First-principles data

1. antimonselite (Sb2Se3): r²SCAN+D3(BJ) volume per atom 27.6 Å³/atom [measured: volume = 26.92 Å³/atom (diffraction)]